Simulation summary

Formula, Symmetry, Case, Functional, Remark, Result, expt.
Mo3WS8, "P-6m2, hexagonal", -2.4% (0001) biaxial strain, HSE06@PBE, -, "calculated direct gap Eg,dir 2.405 eV", -
VHfS2Se2, -, "sheet, +1% uniaxial strain along a shortest lattice vector", DFT (PBE), -, DOS within ~0.2 eV of EF 0.403 states/eV per atom; spin polarization P close to the Fermi level 79.56 %; highest spin magnetic moment among all atomic sites 1.420 μB, -
zinc-blende indium phosphide, -, -, GW (G0W0 from PBE), -, calculated energy gap 0.89 eV, "band gap = 1.34 eV (zinc blende, 300 K)"
HfVSSe3, "P3m1, trigonal", spins antiparallel between neighbouring (10-10) planes, vdW-DF-cx, -, net magnetization 0.00 μB per atom, -
Pd4SiGe3, "R3, rhombohedral", -, LDA (VWN), -, density of states at the Fermi energy 0.328 states/eV per atom, -
Zn4ThC4, "I4/m, tetragonal", -, DFT (PBEsol), -, lowest zone-center optical phonon frequency (negative if imaginary) 65.54 1/cm, -
Hg5S4Se, "I-4m2, tetragonal", -, Stillinger-Weber (force field), -, VRH shear modulus G 22.94 GPa; aggregate Young's modulus Y (VRH) 61.53 GPa; elastic constant C11 98.27 GPa; elastic constant C12 42.61 GPa; elastic constant C13 53.13 GPa; elastic constant C33 87.39 GPa, -
Al2InSc2N5, "R-3m, rhombohedral", R-3m atomic arrangement with 25% mixed pairs, DFT (PBEsol), -, volumetric mass density 5.286 g/cm3; mean nearest-neighbour distance 2.148 Å; cell parameter a 3.086 Å; c-axis length 75.11 Å, -
ReTaSe3Te, "P3m1, trigonal", under 3 GPa pressure, PBE+D3(BJ), -, DOS within ~0.2 eV of EF 0.818 states/eV per atom; spin polarization P close to the Fermi level 8.08 %, -
Y3Au3Sb4, I-43d, -2.4% biaxial strain in the (001) plane, DFT (PBEsol), -, V/N 22.9 Å3/atom, unstrained Y3Au3Sb4 (I-43d): volume = 23.66 Å³/atom (diffraction)
HfNb2CN2, P3m1, -2% biaxial strain in the (11-20) plane, PET-OMat-S (machine-learned potential), -, V/N 11.2 Å3/atom, -
Li4TiO4, Cmcm, -, SevenNet-0 (machine-learned potential), -, V/N 10.3 Å3/atom, -
Ga6PAs5, P3m1, -, MACE-MPA-0 (machine-learned potential), -, B0 70 GPa, -
Zr4Fe4Ge7, "Fmmm, orthorhombic", -, DFT (PBE), -, cell parameter a 5.173 Å; unit cell dimension b 19.02 Å; c-axis length 19.02 Å, -
MoSeTe, "Pm, monoclinic", -0.8% (001) biaxial strain, r2SCAN meta-GGA, -, calculated energy gap 0.81 eV, -
HfGeO4, P4/nbm, -, DFT (PBEsol), doubtful, V/N 10.2 Å3/atom, HfGeO4 (I41/a): volume = 10.34 Å³/atom (diffraction)
Pb2TeS, "Imma, orthorhombic", -, DFT-LDA, -, DOS within ~0.2 eV of EF 0.273 states/eV per atom, -
Hg2SeTe, R3m, at 1.5 GPa, DFT (PBEsol), -, V/N 30.8 Å3/atom, -
LiPt7, Fm-3m, -, RPBE, -, V/N 15.4 Å3/atom, volume = 14.41 Å³/atom (diffraction)
YAlB2N4, Pm, -, DFT (PBE), -, mean distance between the yttrium site and the 4 closest atoms 2.257 Å, -
Cr2Cd3O7, "Cmcm, orthorhombic", -, PBE+U, -, formation energy from the elements -1.63 eV atom⁻¹, -
Ta3ZrSi4, "Pmm2, orthorhombic", -, PET-OMAD-S (machine-learned potential), -, V/N 16.2 Å3/atom, -
InSc2Y2N5, "Cm, monoclinic", -, LAK, doubtful, conduction-band effective mass 0.49 m_e, -
ScYTi2O6, "P3m1, trigonal", under 3 GPa pressure, SCAN, -, net magnetization 0.20 μB per atom, -
L21 TiRh2Mn, -, -, DFT (PBEsol), -, lowest zone-center optical phonon frequency (negative if imaginary) 188.3 1/cm, -
Fe2ZrSi2, I4/mmm, -2.4% biaxial strain in the (001) plane, DFT (PBE), -, V/N 13.5 Å3/atom, -
ZnHgSTe, "P3m1, trigonal", -, MACE-MPA-0 (machine-learned potential), -, V/N 28.4 Å3/atom, -
BaSrTi2O6 (BST50), "P4/mmm, tetragonal", +1.2% (110) biaxial strain, PET-OMat-S (machine-learned potential), -, V/N 12.9 Å3/atom, -
W3Mn, R-3m, -, r2SCAN meta-GGA, doubtful, V/N 14.9 Å3/atom, -
InAl2, I4/mmm, at 8 GPa, r²SCAN+rVV10, -, DOS within ~0.2 eV of EF 0.385 states/eV per atom, -
Sn2S3Se, "Cm, monoclinic", Cm atomic arrangement with 38% mixed pairs, GLLB-SC, -, calculated energy gap 1.61 eV, -
epsilon-Ti2N, P42/mnm, +3% uniaxial strain along [100], MACE-MPA-0 (machine-learned potential), without LO-TO splitting, highest phonon wavenumber at q = 0 (without LO–TO splitting) 553 1/cm, -